| Compound | Space group | Case | Theory | Remark | Result | experiment |
|---|---|---|---|---|---|---|
| C15 TiCo2 | - | neutral Co_{Ti} center, 24-atom host supercell | r²SCAN | - | mean density of states in a window of roughly ±0.4 eV centred on E_F 1.081 states/eV per atom; spin polarisation in the vicinity of the Fermi level -37.30 %; total magnetic moment per cell 19.47 μB; largest on-site spin moment 1.790 μB | - |
| (11-20)-oriented trigonal ordered Hg0.5Cd0.5S0.5Te0.5 surface | P3m1 | film thickness 6.5 Å | WC | doubtful: it includes the strain energy of another functional's geometry | surface energy σ 0.25 J/m² | - |
| trigonal TaMoSSe3 | P3m1 | - | GGA-PBE | doubtful | mean density of states in a window of roughly ±0.4 eV centred on E_F 0.355 states/eV per atom | - |
| (11-20)-oriented rhombohedral InScO3 surface | R3c | film thickness 8.1 Å | r²SCAN | doubtful: it includes the strain energy of another functional's geometry | surface energy σ 1.55 J/m² | - |
| (100)-oriented beta-Ga2O3 surface | - | film thickness 11.9 Å | GGA-PBEsol | - | EA 4.87 eV | electron affinity = 4 eV (single crystal, (100) face, photoemission spectroscopy) |
| orthorhombic La2Co3 | Cmce | Fe_{Co} center (site 1 of 2), 16.7% Fe substitution | r²SCAN+rVV10 | - | mean density of states in a window of roughly ±0.4 eV centred on E_F 0.847 states/eV per atom; spin polarisation in the vicinity of the Fermi level -20.37 %; total magnetic moment per cell 7.543 μB; largest on-site spin moment 2.627 μB | - |
| SiO2 | C2221 | (110) surface, 13.1 Å film | HSE06@PBE | - | theoretical E_g 3.99 eV | bulk SiO2 (phase not stated): band gap = 9.0 eV (300 K) |
| (010)-oriented monoclinic Pt3NiSi4 surface | P2_1/m | film thickness 5.3 Å | r²SCAN+rVV10 | - | theoretical E_g 0.00 eV | - |
| (010)-oriented orthorhombic AlNbO4 surface | Cmmm | film thickness 6.5 Å | LDA | - | mean distance to the closest neighbouring atom 1.868 angstrom; z_max − z_min of the slab's atomic positions 6.009 angstrom; smallest interatomic separation 1.797 angstrom | - |
| rhombohedral ordered Na0.5Li0.5TaO3 | R3 | - | GGA-PBEsol | - | compression modulus 121 GPa | - |
| GaAlSe3 | R32 | - | GGA-PBE | doubtful | elastic stiffness c44 20.70 GPa; ν_H 0.326; longitudinal acoustic velocity (polycrystalline average) 4.532 km s⁻¹; aggregate shear-wave velocity V_S 2.303 km s⁻¹; elastic-constant Debye temperature T_D 275.4 K | - |
| tetragonal ordered In0.5Ga0.25Al0.25N | I-4 | neutral N_{i} center, supercell size: 32 atoms, reference: pure elements | GGA-PBE | - | defect formation enthalpy ΔH_f 4.17 eV | - |